First-principles data

| crystal | space group | system | functional | result | measured |
|---|---|---|---|---|---|
| lanthanum platinum borocarbide | I4/mmm, no. 139 | - | TPSS | D(E) averaged from about 0.2 eV below to about 0.2 eV above E_F 0.358 states/eV per atom | - |
| WMo | Cmmm, no. 65 | - | LDA | D(E) averaged from about 0.2 eV below to about 0.2 eV above E_F 0.547 states/eV per atom; avg. Fermi velocity v_F 8.003 10⁵ m/s | - |
| shandite-type Rh3Sn2S2 | - | - | LDA | D(E) averaged from about 0.2 eV below to about 0.2 eV above E_F 0.566 states/eV per atom | - |
| LaIn3 | Pm-3m | +1.5% uniaxial strain along [110] | revPBE | D(E) averaged from about 0.2 eV below to about 0.2 eV above E_F 0.529 states/eV per atom | - |
| L12 ScIn3 | - | - | PBE | D(E) averaged from about 0.2 eV below to about 0.2 eV above E_F 0.491 states/eV per atom | - |
| D022 titanium trialuminide | - | at 9 GPa | PBEsol | D(E) averaged from about 0.2 eV below to about 0.2 eV above E_F 0.406 states/eV per atom; avg. Fermi velocity v_F 4.782 10⁵ m/s; unscreened plasma energy averaged over polarisation directions 4.390 eV; ω_p (basal plane) 4.507 eV; c-axis unscreened plasma energy 4.145 eV; ρ × λ (directional average) 13.81 10⁻¹⁶ Ω m² | - |
| hcp yttrium | P63/mmc, no. 194 | at 2 GPa | SCAN | D(E) averaged from about 0.2 eV below to about 0.2 eV above E_F 1.827 states/eV per atom; avg. Fermi velocity v_F 2.813 10⁵ m/s | - |
| Ti2HfCN2 | I4mm, no. 107 | - | r²SCAN+SOC | D(E) averaged from about 0.2 eV below to about 0.2 eV above E_F 0.303 states/eV per atom; unscreened plasma energy averaged over polarisation directions 5.851 eV; ω_p (basal plane) 6.628 eV; c-axis unscreened plasma energy 3.854 eV; ρ × λ (directional average) 9.825 10⁻¹⁶ Ω m²; in-plane ρλ product 7.945 10⁻¹⁶ Ω m² | - |
| NiAs-type ScTe | P63/mmc | - | PW91 | D(E) averaged from about 0.2 eV below to about 0.2 eV above E_F 0.807 states/eV per atom; avg. Fermi velocity v_F 3.286 10⁵ m/s; isotropic shear modulus μ (Hill approximation) 32.97 GPa; E_Hill 84.26 GPa; elastic stiffness coefficient c11 88.85 GPa; elastic stiffness coefficient c12 34.63 GPa | - |
| SrCd2Ge2 | I4/mmm, no. 139 | - | PBEsol | D(E) averaged from about 0.2 eV below to about 0.2 eV above E_F 0.408 states/eV per atom | - |
| fluorite-type AuIn2 | - | at 2 GPa | r2SCAN | D(E) averaged from about 0.2 eV below to about 0.2 eV above E_F 0.319 states/eV per atom; avg. Fermi velocity v_F 12.24 10⁵ m/s; unscreened plasma energy averaged over polarisation directions 7.700 eV; ρ × λ (directional average) 10.90 10⁻¹⁶ Ω m² | - |
| L12 YPt3 | Pm-3m, no. 221 | - | PBEsol | D(E) averaged from about 0.2 eV below to about 0.2 eV above E_F 0.665 states/eV per atom; avg. Fermi velocity v_F 4.139 10⁵ m/s; unscreened plasma energy averaged over polarisation directions 4.980 eV; ρ × λ (directional average) 10.49 10⁻¹⁶ Ω m² | - |
| Nb | Im-3m | -2% uniaxial strain along [110] | PBEsol | D(E) averaged from about 0.2 eV below to about 0.2 eV above E_F 1.475 states/eV per atom; avg. Fermi velocity v_F 5.712 10⁵ m/s; unscreened plasma energy averaged over polarisation directions 9.445 eV; ρ × λ (directional average) 3.797 10⁻¹⁶ Ω m²; elastic strain energy 1.998 meV atom⁻¹; uniaxial stress (tension positive) -1.400 GPa | unstrained Nb (Im-3m): plasma energy 7.21 eV (from infrared Drude fit, optical), product of resistivity and mean free path 3.7 10⁻¹⁶ Ω m² (the empirical constant of Goodman and Kuhn) |
| gamma-MoC | P-6m2 | - | r2SCAN | D(E) averaged from about 0.2 eV below to about 0.2 eV above E_F 0.196 states/eV per atom; avg. Fermi velocity v_F 5.789 10⁵ m/s; unscreened plasma energy averaged over polarisation directions 4.166 eV; ω_p (basal plane) 4.340 eV; c-axis unscreened plasma energy 3.794 eV; ρ × λ (directional average) 17.27 10⁻¹⁶ Ω m² | - |
| ScAg2Mg | Fm-3m, no. 225 | - | LDA | D(E) averaged from about 0.2 eV below to about 0.2 eV above E_F 0.648 states/eV per atom; avg. Fermi velocity v_F 5.298 10⁵ m/s | - |
| NiCu2Al | F-43m, no. 216 | - | LDA | D(E) averaged from about 0.2 eV below to about 0.2 eV above E_F 0.394 states/eV per atom; avg. Fermi velocity v_F 8.216 10⁵ m/s | - |
| PtAg | I41/amd, no. 141 | - | WC | D(E) averaged from about 0.2 eV below to about 0.2 eV above E_F 0.720 states/eV per atom; avg. Fermi velocity v_F 3.277 10⁵ m/s | - |
| Heusler HfNi2Al | - | - | WC | D(E) averaged from about 0.2 eV below to about 0.2 eV above E_F 0.712 states/eV per atom; avg. Fermi velocity v_F 3.940 10⁵ m/s | - |
| InBAs2 | R3m, no. 160 | constrained to the GaBAs2 lattice | PBE | D(E) averaged from about 0.2 eV below to about 0.2 eV above E_F 0.113 states/eV per atom | - |
| WC-type niobium(III) nitride | - | -1% (11-20) biaxial strain | PBEsol | D(E) averaged from about 0.2 eV below to about 0.2 eV above E_F 0.121 states/eV per atom; unscreened plasma energy averaged over polarisation directions 1.805 eV; ρ × λ (directional average) 51.42 10⁻¹⁶ Ω m²; elastic strain energy 5.187 meV atom⁻¹; average in-plane stress (tensile positive) -7.793 GPa | NbN (Fm-3m): plasma energy 8.89 eV (film, Drude-Lorentz fit to a published dielectric function) |
| PdCu2Sn | P-6m2 | - | r2SCAN | D(E) averaged from about 0.2 eV below to about 0.2 eV above E_F 0.437 states/eV per atom; avg. Fermi velocity v_F 7.858 10⁵ m/s | - |
| Si2N | P42/mnm, no. 136 | - | WC | D(E) averaged from about 0.2 eV below to about 0.2 eV above E_F 0.270 states/eV per atom | - |
| Ti2InB | P63/mmc, no. 194 | constrained to the Ti2InC lattice | r2SCAN | D(E) averaged from about 0.2 eV below to about 0.2 eV above E_F 0.529 states/eV per atom | - |
| WRuN | R3m, no. 160 | - | PBE | D(E) averaged from about 0.2 eV below to about 0.2 eV above E_F 0.530 states/eV per atom; avg. Fermi velocity v_F 3.213 10⁵ m/s | - |